First-principles data

B2 RhAl (Pm-3m), Ge substituting for Rh, 1 in 32 by HSE06 (remark: doubtful) → substitution energy 4.6 eV
Mo2VO6 (P42/mnm), (001) surface, 8.3 Å film by GGA-PBEsol → calculated electronic band gap 0.0 eV
ZrIn3, (100) slab, approximately 11 Å thick, with Pb on the outermost In sites by WC → electronic density of states near the Fermi level (within about 0.2 eV) 0.515 states/eV per atom
La3InO3 (C2/m, no. 12), V_O^{×} defect (site 3 of 3), cell size N_atoms = 28 by HISS+SOC (remark: doubtful) → electronic density of states near the Fermi level (within about 0.4 eV) 0.184 states/eV per atom
LaZrAs (P4/nmm, no. 129), V_Zr^{×} defect, cell size N_atoms = 24 by r²SCAN → mean radial displacement of the defect's first coordination shell (positive outward) -0.048 Å, maximum host-atom displacement 0.248 Å
HfNb2Sb (Cmcm, no. 63), (001)-oriented surface, t_film = 7.1 Å by HISS → WF 3.9 eV
Zr4PdAg (P4/mmm, no. 123), V_Zr^{×} defect (13-fold site), vs. pure elements, 24 atoms/cell by optB88-vdW (remark: doubtful: it includes the strain energy of another functional's geometry) → energy of formation 2.8 eV
Ba2ScTaO6 (P4/mmm, no. 123), V_O^{×} defect (next to 2 Ta), cell size N_atoms = 40 by HSE06 → calculated maximum gap around the Fermi energy 2.681 eV, calculated HOMO-LUMO gap 1.698 eV; vs experiment: undoped Ba2ScTaO6 (Fm-3m): band gap 4.66 eV (powder, diffuse reflectance)
Pt5Cu3 (P1, no. 1), V_Pt^{×} defect (site 1 of 5), cell size N_atoms = 24 by GGA-PBEsol → electronic density of states near the Fermi level (within about 0.4 eV) 0.937 states/eV per atom
Ca6Zn5Ga (Cmmm), (010) surface, 15.3 Å film by HSE06 → calculated electronic band gap 0.0 eV
LaCrS3 (Pnma), (010) surface, 5.7 Å film by HSEsol → valence band maximum below the vacuum level 5.9 eV
La3Zn2Al, (110) slab, approximately 13 Å thick, with In on the outermost Al sites by optPBE-vdW → WF 3.3 eV
InAl3P4 (Cm), neutral In interstitial, 48-atom cell by BEEF-vdW → calculated maximum gap around the Fermi energy 1.103 eV, calculated HOMO-LUMO gap 0.000 eV
Cd3HgZn2Te6 (Pm, no. 6) by HSE06 → calculated maximum gap around the Fermi energy 1.266 eV, calculated HOMO-LUMO gap 1.266 eV
MgBeSn2As4 (I-4, no. 82), (100)-oriented surface, t_film = 8.7 Å by r²SCAN → E_vac − E_CBM 3.9 eV
NbWS2Te2, Cl_S defect (next to 2 Nb and 1 W) in a sheet, 1 of 12 replaced by HSE06 (remark: doubtful: the cells may differ in a second way, such as a distortion that only some of them made, so their differences needn't come from the stated change) → electronic density of states near the Fermi level (within about 0.4 eV) 0.264 states/eV per atom